[PET-OMat-S (machine-learned potential)] IrPtSn4 [P4/mmm, #123] (remark: without LO-TO splitting): ω_max(Γ) = 163 cm-1
[PET-OMat-S (machine-learned potential)] VRuNiAu [Pmmm, #47], at the lattice parameters of VRuPtAu (remark: without LO-TO splitting): ω_max(Γ) = 185 cm-1
[PET-OMAD-S (machine-learned potential)] Ti3N4 [R-3m, #166], at the lattice parameters of Zr3N4: lowest zone-center optical phonon frequency (negative if imaginary) = -311.2 cm-1
[HSE06] K6OSI2 [Fm-3m]: calculated energy gap = 2.44 eV
[LDA] Ta3WCo2 [Fmm2, #42]: mean density of states in a window of roughly ±0.2 eV centred on EF = 0.847 states/eV per atom
[optPBE-vdW] Y2LiSb4 [P-4m2], on the lattice of Y2ZnSb4: mean density of states in a window of roughly ±0.2 eV centred on EF = 0.400 states/eV per atom
[PBEsol] MoP4 [C2/m, #12]: resistivity ρ at 300 K = 47.7 μΩ cm
[PBEsol] GaAl4Sb5 [I-4, #82]: aggregate shear-wave velocity VS = 2.558 km s⁻¹, ΘD (elastic) = 275.6 K
[r2SCAN] CaMn2As2 [P-3m1, #164], +1% isotropic strain within the (0001) plane (remark: not the ground state): lowest zone-center optical phonon frequency (negative if imaginary) = 91.55 cm-1
[MACE-MPA-0 (machine-learned potential)] LaYInAl [F-43m]: atomic volume = 27.4 Å3/atom
[HSE06+D3] HfW2O8 [P-3m1, #164], +1.6% isotropic strain within the (0001) plane (remark: without LO-TO splitting): ω_max(Γ) = 1068 cm-1
[PBEsol] Ca3ZnO [Pm-3m, #221]: mean density of states in a window of roughly ±0.2 eV centred on EF = 0.667 states/eV per atom, Hill-averaged shear modulus GH = 34.52 GPa, modulus of elasticity (Hill average) = 84.53 GPa, second-order elastic constant C11 = 85.38 GPa, second-order elastic constant C12 = 34.00 GPa, second-order elastic constant C44 = 42.07 GPa
[PBEsol] zinc-blende BeTe, [110]–[001] shear strain: +6.75%: static k value = 8.6
[r²SCAN+rVV10] 3R-MoTe2, at a pressure of 1.5 GPa: atomic volume = 24.9 Å3/atom; vs experiment: MoTe2 (P63/mmc) at ambient pressure: volume 24.96 Å³/atom (diffraction)
[PBEsol] AgNbSe3 [Cmcm]: lowest zone-center optical phonon frequency (negative if imaginary) = 23.47 cm-1
[r2SCAN] PdAu3N [Pm-3m, #221]: atomic volume = 15.7 Å3/atom
[M11-L] KLiNb2O6 [R3m]: effective mass of electrons = 0.95 m₀
[PET-OMat-S (machine-learned potential)] BaSrZnSi [R3m, #160]: second-order elastic constant C44 = 1.52 GPa, ν (Hill average) = 0.343
[PBEsol] TiW2MoSi8 [Pmmm, #47]: mean density of states in a window of roughly ±0.4 eV centred on EF = 0.251 states/eV per atom, Hill-averaged shear modulus GH = 170.5 GPa, modulus of elasticity (Hill average) = 400.7 GPa, ν (Hill average) = 0.175, aggregate compressional wave velocity VP = 7.556 km s⁻¹, aggregate shear-wave velocity VS = 4.742 km s⁻¹
[r²SCAN+D3(BJ)] Ga2Te5 [C2/m, #12]: avg. NN distance (Te) = 2.702 Å
[OFR2] MgSc2Al [Fm-3m, #225]: atomic volume = 20.4 Å3/atom
[PBEsol] CdGa2Se2 [R-3m]: lowest zone-center optical phonon frequency (negative if imaginary) = 11.22 cm-1
[PBEsol] Al2PtPd [P4/mmm, #123], at the lattice parameters of Mg2PtPd: mean nearest-neighbor separation = 2.724 Å, avg. NN distance at the Al site (12 neighbors) = 2.814 Å
[PBEsol] Pb3Hg5S6Se2 [P3m1], on the lattice of Cd3Hg5S6Se2: mean density of states in a window of roughly ±0.4 eV centred on EF = 0.140 states/eV per atom
[PBEsol] BaAgO4 [P-1] (remark: doubtful: it relaxed to a cell whose proportions differ from the given one's by over 8%): enthalpy of formation = -1.02 eV/atom
[LDA] TiNb2Pt [P42/mmc, #131]: enthalpy of formation = -0.52 eV/atom
[r2SCAN] altaite (PbTe), uniaxial [110] strain of +2.25% (remark: without LO-TO splitting): ω_max(Γ) = 22 cm-1; vs experiment: unstrained PbTe (Fm-3m): highest zone-centre phonon 31.7 cm⁻¹ (a transverse optical mode, at 300 K)
[SevenNet-0 (machine-learned potential)] GaSiO3 [P-31m, #162]: enthalpy of formation = -2.05 eV/atom
[rigid-ion Morse (force field)] geikielite (MgTiO3) [R-3], +2% biaxial strain in the (11-20) plane: strain energy = 7.682 meV atom⁻¹, mean in-plane normal stress in the tension-positive convention = 5.618 GPa
[PBEsol] RbCdP [P-6m2, #187]: B0 = 32 GPa
[B3LYP] SrB2O4 [Cccm, #66]: calculated energy gap = 6.88 eV
[rev-vdW-DF2] Cd4ZnSe5 [I-4m2, #119]: direction-averaged hole mass mh (harmonic mean) = 0.126 m₀